Calculated properties

Task: estimate the MACE-MPA-0 (machine-learned potential) result for GaLuNb₂O₈ (Cm, #8).
Answer: volume 14.1 Å3/atom

Q: What does PET-MAD-S 1.6 (machine-learned potential) give for Br₆CaCs₂Sr (Fm3̄m, #225)?
A: The volume is 39.7 Å3/atom.

Q: What does LDA give for L12 Ir₃Ti (Pm3̄m, #221)?
A: The volume is 13.8 Å3/atom.
Experiment gives it a volume of 14.21 Å³/atom (diffraction).

Task: estimate the optB86b-vdW result for PtY₂Zn (P4/mmm, #123).
Answer: volume 21.5 Å3/atom

Q: What does MACE-MPA-0 (machine-learned potential) give for As₂W (P6̄m2, #187)?
A: The volume is 18.9 Å3/atom.

Q: What does N12 give for AgCuHgGeSe4 (I-4) (+0.5% biaxial strain in the (100) plane)?
A: The volume is 24.7 Å3/atom.

Q: What does PET-OMAD-S (machine-learned potential) give for RhTi₂ (I4/mmm, #139) ((001) biaxial strain, ε = -2.4%)?
A: The volume is 14.6 Å3/atom.

Q: What does PET-MAD-S 1.6 (machine-learned potential) give for ω-Ti (uniaxial strain ε = +1.2% along [11̄00])?
A: The volume is 17.2 Å3/atom.
In experiments on unstrained Ti (P63/mmc), the volume is 17.66 Å³/atom (diffraction).

Task: estimate the HSE06 result for AlTe (Fm3̄m, #225) (uniaxial strain ε = +0.75% along [001]).
Answer: volume 24.6 Å3/atom

Q: What does r2SCAN give for Zr4In (I4/m)?
A: The volume is 22.8 Å3/atom.

Task: estimate the rSCAN result for CaScTaCu2 (I-4m2).
Answer: volume 20.2 Å3/atom

Q: What does rigid-ion Morse (force field) give for BaO₃Sn (Cmcm, #63)?
A: The volume is 14.4 Å3/atom.
As measured, BaO3Sn (Pm-3m) has a volume of 13.87 Å³/atom (diffraction).